DFT results

r²SCAN predicts that BaAg2In9 (P6/mmm) has a volume per atom of 27.3 Å³/atom.
r²SCAN predicts that Mg3Al2 (Cmmm, No. 65) has a volume per atom of 20.1 Å³/atom.
r²SCAN predicts that LiClO4·H2O (C2/c, No. 15) has a volume per atom of 10.1 Å³/atom.
r²SCAN predicts that Pd8BiSe2 (P-1, No. 2) has a volume per atom of 16.9 Å³/atom.
r²SCAN+rVV10 predicts that AcTl2O (P4/nmm) has a volume per atom of 25.9 Å³/atom.
r²SCAN predicts that RbBiF6 (R-3, No. 148) has a volume per atom of 16.7 Å³/atom. In the lab, RbBiF6 (R-3) shows a volume of 16.93 Å³/atom (diffraction).
r²SCAN predicts that La4AuGa3 (Pmm2) has a volume per atom of 27.9 Å³/atom.
r²SCAN gives Ti2CrSi6 (C222, No. 21) a volume per atom of 13.2 Å³/atom.
r²SCAN+rVV10 predicts that Ba2AgNpSe5 (Cmc21, No. 36) has a volume per atom of 29.0 Å³/atom.
r²SCAN+rVV10 predicts that luneburgite Mg3[BPO4(OH)3]2·6H2O has a volume per atom of 8.0 Å³/atom. Measurements on Mg3[BPO4(OH)3]2·6H2O (P-1) find a volume of 8.28 Å³/atom (diffraction).
r²SCAN+rVV10 predicts that Ti2TaSe6 (C2/m, No. 12) has a volume per atom of 22.7 Å³/atom.
r²SCAN gives NdRuSn3 (Pm-3n, No. 223) a volume per atom of 23.2 Å³/atom.
r²SCAN predicts that V2Mn3Si (Cmmm) has a volume per atom of 13.3 Å³/atom.
r²SCAN+U gives CsMnSn3O8 (P1, No. 1) a volume per atom of 13.7 Å³/atom.
r²SCAN predicts that Ba2MgZn (P4/mmm) has a volume per atom of 37.6 Å³/atom.
r²SCAN predicts that Mg3Al7Si4O22 (Amm2) has a volume per atom of 10.3 Å³/atom.